{"compound": "ordered MgGeTe0.75S0.25Se", "space_group": "P1, No. 1", "method": "PET-OMat-S (machine-learned potential)", "average volume per atom [Å^3/atom]": 24.0}
{"compound": "Ag-Zn compound AgZn5", "space_group": "Cmmm, No. 65", "system": "(001) plane strained biaxially by +2.4%", "method": "N12", "electronic density of states near the Fermi level (within about 0.2 eV) [states/eV per atom]": 0.285}
{"compound": "Cr-Al compound Cr3Al4", "space_group": "I4/mmm, No. 139", "system": "(001) plane strained biaxially by -0.8%", "method": "PBEsol", "electronic density of states near the Fermi level (within about 0.2 eV) [states/eV per atom]": 0.485, "electron spin polarization in an energy window around EF [%]": -12.77, "largest local magnetic moment (spin contribution) [μB]": 1.842, "magnetocrystalline anisotropy energy (positive for an easy axis) [meV atom⁻¹]": 0.023, "K_MCA (> 0 for an easy axis) [MJ/m³]": 0.278, "orbital magnetic moment of the most magnetic element [μB]": 0.001}
{"compound": "Ag3BiO4", "space_group": "Aem2", "method": "r2SCAN", "remark": "doubtful: it includes the strain energy of another functional's geometry", "ΔE relative to the I-42m configuration [meV atom⁻¹]": -112.4}
{"compound": "WPtSe2Te2", "space_group": "P-3m1", "method": "LDA (VWN)", "computed Eg [eV]": 0.00}
{"compound": "TaNb2TiCo8", "space_group": "P3m1", "method": "MACE-MPA-0 (machine-learned potential)", "C44 [GPa]": 51.56, "Hill-averaged Poisson ratio": 0.356, "aggregate compressional wave velocity VP [km/s]": 5.464, "isotropic aggregate VS [km/s]": 2.581, "elastic Debye temperature θD [K]": 370.4}
{"compound": "Hf-Zr-Ti-Sn compound HfZr3Ti3Sn", "space_group": "P3m1, No. 156", "method": "SOGGA", "average volume per atom [Å^3/atom]": 19.7}
{"compound": "Hf2AuAs4 (hafnium gold arsenide)", "space_group": "P-4m2, No. 115", "method": "WC", "remark": "doubtful: it includes the strain energy of another functional's geometry", "ΔHf [eV atom⁻¹]": -0.61}
{"compound": "Y2Al3Si2 (yttrium aluminum silicide)", "space_group": "C2/m, No. 12", "system": "(100) plane strained biaxially by -2.4%", "method": "r2SCAN", "average volume per atom [Å^3/atom]": 18.3, "measured": "unstrained Y2Al3Si2 (C2/m): volume = 19.11 Å³/atom (293 K, diffraction)"}
{"compound": "Ti6CrSb2 (titanium chromium antimonide)", "space_group": "Amm2, No. 38", "system": "uniaxial [001] strain of -2%", "method": "r2SCAN", "electronic density of states near the Fermi level (within about 0.2 eV) [states/eV per atom]": 0.904}
{"compound": "Mg2TaN3", "space_group": "C2/m", "method": "PBEsol", "bulk modulus K [GPa]": 194}
{"compound": "Ba-Sr-Au compound Ba2SrAu", "space_group": "Pmmn, No. 59", "method": "r2SCAN", "electronic density of states near the Fermi level (within about 0.2 eV) [states/eV per atom]": 1.126}
{"compound": "L10 AuCu", "method": "WC", "electronic density of states near the Fermi level (within about 0.2 eV) [states/eV per atom]": 0.304}
{"compound": "ZrScB4 (zirconium scandium boride)", "space_group": "P6/mmm, No. 191", "method": "PET-OMAD-S (machine-learned potential)", "average volume per atom [Å^3/atom]": 10.0}
{"compound": "Ni-In compound Ni2In", "space_group": "Cmcm, No. 63", "system": "+3% [100] uniaxial strain, lateral dimensions fixed", "method": "MS2", "computed Eg [eV]": 0.00}
{"compound": "Cr-Ir compound CrIr5", "space_group": "Cmmm, No. 65", "system": "parallel spin alignment", "method": "LDA", "magnetic moment [μ_B/atom]": 0.14}
{"compound": "SrY2Se4", "space_group": "P2/m", "method": "SCAN", "average volume per atom [Å^3/atom]": 30.3}
{"compound": "Zr5Al2C3 (zirconium aluminum carbide)", "space_group": "R-3m, No. 166", "method": "MACE-MPA-0 (machine-learned potential)", "G_Hill [GPa]": 98.99, "E_VRH [GPa]": 244.7, "C11 [GPa]": 283.1, "C12 [GPa]": 93.18, "C13 [GPa]": 86.09, "C33 [GPa]": 294.9}
{"compound": "Sc2Pt6B (scandium platinum boride)", "space_group": "Fm-3m, No. 225", "system": "same cell size and shape as Sc2Ni6B", "method": "v2-sregTM", "computed Eg [eV]": 0.00}
{"compound": "TaW3Se8", "space_group": "Pmm2", "system": "-0.8% biaxial strain in the (010) plane", "method": "r2SCAN+D3(BJ)", "remark": "doubtful: the average over energy may be far from the value at the Fermi level itself, and can even change the other way", "electronic density of states near the Fermi level (within about 0.4 eV) [states/eV per atom]": 0.259}
{"compound": "ordered Cs0.5Na0.5CdSb", "space_group": "P-3m1, No. 164", "system": "uniaxial [1-100] strain of -3%", "method": "PET-MAD-S 1.6 (machine-learned potential)", "average volume per atom [Å^3/atom]": 32.3}
{"compound": "1T-titanium ditelluride", "space_group": "P-3m1, No. 164", "system": "uniaxial [11-20] strain of -0.5%", "method": "TASK", "computed Eg [eV]": 0.00, "measured": "unstrained TiTe2 (P-3m1): band gap = 0 eV (metallic, no gap)"}
{"compound": "TaVSSe3", "space_group": "P3m1, No. 156", "method": "TM", "electronic density of states near the Fermi level (within about 0.2 eV) [states/eV per atom]": 0.520, "electron spin polarization in an energy window around EF [%]": 8.67, "largest local magnetic moment (spin contribution) [μB]": 0.947}
{"compound": "CuNbO3 (copper niobium oxide)", "space_group": "P21/c, No. 14", "system": "(001) plane strained biaxially by +1%", "method": "GW (G₀W₀@r2SCAN)", "E_onset (α = 10 μm⁻¹) [eV]": 1.808, "reflectivity at 589 nm [%]": 34.41, "refractive index at 589 nm": 3.551, "589 nm extinction coefficient": 0.972, "refractive index at 193 nm": 2.232, "193 nm extinction coefficient": 1.493}